{"compound": "RuNiGe2", "space_group": "Pmc21, no. 26", "system": "+2.4% biaxial strain in the (001) plane, other dimensions held", "method": "LAK", "average DOS within approximately ±0.2 eV of the Fermi level [states/eV per atom]": 0.210}
{"compound": "CdMg3O4", "space_group": "P-4m2, no. 115", "method": "r²SCAN", "electron effective mass [m_0]": 0.36}
{"compound": "Co2NiSi6", "space_group": "I4/mmm, no. 139", "system": "+1% biaxial strain in the (001) plane", "method": "PBEsol", "a-axis lattice constant [Å]": 3.803, "unit cell dimension c [Å]": 15.80, "density [g/cm³]": 5.014, "mean nearest-neighbour distance [Å]": 2.300, "min. Ni–1NN distance [Å]": 2.330, "maximum first-shell bond length around nickel [Å]": 2.330}
{"compound": "HfZrGe4Si2O16", "space_group": "C2/m", "system": "-2.25% biaxial strain in the (001) plane", "method": "PBEsol", "a-axis lattice constant [Å]": 8.695, "b-axis lattice constant [Å]": 5.718, "unit cell dimension c [Å]": 10.19, "density [g/cm³]": 6.303, "mean nearest-neighbour distance [Å]": 1.862, "min. Ge–1NN distance [Å]": 1.869}
{"compound": "NbTiCr2N2", "space_group": "P4mm", "method": "PET-OMat-S (machine-learned potential)", "lowest zone-center optical phonon frequency (negative if imaginary) [cm^-1]": 154.4}
{"compound": "Zn2SSe", "space_group": "P-4m2, no. 115", "system": "+2.4% biaxial strain in the (110) plane, other dimensions held", "method": "HSE06", "calculated direct gap Eg,dir [eV]": 2.389}
{"compound": "Ga7AlP3As5", "space_group": "Cm, no. 8", "system": "-0.8% biaxial strain in the (001) plane", "method": "PBEsol", "maximum first-shell bond length around arsenic [Å]": 2.467, "strain along the (001) plane normal [%]": 0.588}
{"compound": "LiBS2", "space_group": "I-42d", "method": "PBE", "V/N [Å3/atom]": 14.9}
{"compound": "rhombohedral elemental antimony", "space_group": "R-3m, no. 166", "system": "+2.25% biaxial strain in the (0001) plane", "method": "r²SCAN", "V/N [Å3/atom]": 31.9, "measured": "unstrained Sb (R-3m): volume 29.96 Å³/atom (4 K, diffraction)"}
{"compound": "NbTaC2", "space_group": "P4/mmm", "method": "r²SCAN", "lowest zone-center optical phonon frequency (negative if imaginary) [cm^-1]": 178.0}
{"compound": "Hf4GaN3", "space_group": "P63/mmc, no. 194", "method": "PET-OMat-S (machine-learned potential)", "elastic stiffness c44 [GPa]": 132.0, "ν (Hill average)": 0.242, "polycrystalline longitudinal sound velocity [km s⁻¹]": 5.253, "transverse sound velocity vt of the polycrystalline aggregate [km s⁻¹]": 3.065, "Debye characteristic temperature from elastic data [K]": 423.7}
{"compound": "CsKClI", "space_group": "R3m, no. 160", "method": "PBE", "formation energy [eV atom⁻¹]": -1.78}
{"compound": "wurtzite gallium mononitride", "space_group": "P63mc, no. 186", "system": "+1.5% uniaxial strain along [11-20], other dimensions held", "method": "HSE06@PBE", "calculated band gap [eV]": 3.07, "measured": "unstrained GaN (wurtzite, P63mc): band gap 3.42 eV"}
{"compound": "NaLiFe2P2", "space_group": "P4mm, no. 99", "method": "PBEsol", "V/N [Å3/atom]": 14.7}
{"compound": "YCd", "space_group": "Pm-3m, no. 221", "method": "WC", "calculated band gap [eV]": 0.00}
{"compound": "B6Sb", "space_group": "R-3m, no. 166", "method": "r²SCAN", "density [g/cm³]": 4.276, "mean nearest-neighbour distance [Å]": 1.815, "a-axis lattice constant [Å]": 6.451, "unit cell dimension c [Å]": 12.06, "average nearest-neighbor distance at the 3-coordinate Sb site [Å]": 2.169}